Simulation summary

Task: estimate the r²SCAN result for Mn$_{3}$Co$_{2}$Ge$_{5}$ (P-3m1).
Answer: calculated density 7.19 g/cm³, energy above the convex hull of competing phases 79 meV atom⁻¹, cohesive energy (E$_{coh}$) 3.95 eV/atom and DOS(E$_{F}$) 0.36 per eV per atom

Task: estimate the GGA-PBEsol result for NiPd$_{5}$Tl$_{2}$H (P4/mmm).
Answer: shear modulus G 48 GPa and Young's modulus 132 GPa

Q: What does r²SCAN give for BiScO$_{4}$ (P2/c)?
A: The calculated density is 6.97 g/cm³ and the cohesive energy (E$_{coh}$) is 5.06 eV/atom.

Task: estimate the r²SCAN result for Ag$_{2}$ScAlO$_{4}$ (P2/m).
Answer: calculated density 5.91 g/cm³, energy above the convex hull of competing phases 48 meV atom⁻¹ and cohesive energy (E$_{coh}$) 5.38 eV/atom

Task: estimate the r²SCAN result for Ti$_{2}$Cu$_{3}$Al (P6$_{3}$/mmc).
Answer: calculated band gap E$_{g}$ 0.00 eV

Q: What does r²SCAN+rVV10 give for Bi$_{2}$O(SO$_{4}$) (C2/m)?
A: The calculated density is 6.74 g/cm³, the energy above the convex hull of competing phases is 298 meV atom⁻¹ and the cohesive energy (E$_{coh}$) is 3.99 eV/atom.

Task: estimate the r²SCAN result for Pa2CrSi2 (Cmmm).
Answer: maximum on-site magnetic moment 2.96 Bohr magnetons, magnetization 0.00 T, abs((N_↑ − N_↓)/(N_↑ + N_↓)) at E$_{F}$ 0.00 % and energetic preference for ferromagnetism over the lowest-lying alternative ordering -57 meV per magnetic atom

Task: estimate the r²SCAN result for Mn$_{5}$Pd$_{3}$ (Cmmm).
Answer: total magnetic moment per atom 0.38 μ_B/atom

Q: What does r²SCAN+rVV10 give for Ga$_{2}$GeTe$_{4}$ (Pnma)?
A: The cell volume per atom is 29.5 Å^3/atom.

Q: What does r²SCAN give for Mn$_{2}$CoPd$_{2}$ (I4/mmm)?
A: The E$_{f}$ is -0.27 eV/atom.

Task: estimate the r²SCAN result for LiMn$_{2}$Pd$_{3}$ (Pmma).
Answer: E$_{f}$ -0.50 eV/atom

Q: What does r²SCAN give for Ag3Al (I4/mmm) (no spin)?
A: The calculated density is 8.75 g/cm³, the cohesive energy (E$_{coh}$) is 3.08 eV/atom and the DOS(E$_{F}$) is 0.301 per eV per atom.
Experiment gives Ag3Al (Mn type (cP20), P4332) a density of 8.7 g/cm³.

Q: What does r²SCAN give for the In$_{2}$SnTe (110) surface (I-42d)?
A: The ionisation energy is 4.65 eV.

Task: estimate the r²SCAN result for Ba$_{3}$MgTe$_{4}$ (Pnma).
Answer: E$_{f}$ -1.80 eV/atom

Q: What does r²SCAN give for Mn$_{3}$NiSi$_{4}$ (P2$_{1}$)?
A: The maximum on-site magnetic moment is 2.19 Bohr magnetons, the magnetization is 0.00 T, the abs((N_↑ − N_↓)/(N_↑ + N_↓)) at E$_{F}$ is 0.00 % and the energetic preference for ferromagnetism over the lowest-lying alternative ordering is -15.5 meV per magnetic atom.

Task: estimate the r²SCAN result for PtHfIrO6 (P42nm).
Answer: calculated density 10.66 g/cm³, energy above the convex hull of competing phases 87 meV atom⁻¹ and cohesive energy (E$_{coh}$) 5.73 eV/atom

Task: estimate the r²SCAN with spin-orbit coupling, self-consistent result for Mn$_{4}$CoSiB$_{2}$ (I4/mcm).
Answer: self-consistent r2SCAN magnetocrystalline anisotropy constant K -0.42 MJ/m³ and self-consistent r2SCAN magnetic anisotropy energy per magnetic atom -0.043 meV

Q: What does r²SCAN+DMFT at 600 K with a fixed double counting, paramagnetic give for NiPd$_{5}$Hg$_{4}$ (P4/mmm) (double counting: fixed, bands: r2scan, kelvin: 600)?
A: The DMFT bandgap E$_{g}$ in the PM phase is 0.0 eV, the maximum persistent local magnetic moment along one axis in the paramagnetic state (DMFT) is 0.70 Bohr magnetons and the largest DMFT instantaneous on-site magnetic moment (z component) is 1.03 Bohr magnetons.

Q: What does r²SCAN give for Nb$_{2}$SiO$_{7}$ (P-1)?
A: The calculated density is 4.22 g/cm³, the energy above the convex hull of competing phases is 20 meV atom⁻¹ and the cohesive energy (E$_{coh}$) is 6.65 eV/atom.

Task: estimate the r²SCAN+rVV10 result for BiCu$_{2}$O$_{2}$(PO$_{4}$) (Pnma).
Answer: bulk modulus B$_{0}$ 117 GPa

Task: estimate the r²SCAN result for MnIrAl (P4/mmm).
Answer: shear modulus G 94 GPa and Young's modulus 236 GPa

Q: What does HSE give for t-HfO$_{2}$?
A: The calculated smallest direct band-gap energy E$_{g}$,dir is 6.45 eV.
When HfO2 (monoclinic, P21/c) is measured, the smallest direct gap is 5.61 eV (powder, 300 K, diffuse reflectance).

Q: What does r²SCAN give for FeIr (I4$_{1}$/amd)?
A: The cell volume per atom is 13.2 Å^3/atom.

Q: What does r²SCAN give for CrRu3Si3 (Pnma)?
A: The shear modulus G is 108 GPa and the Young's modulus is 282 GPa.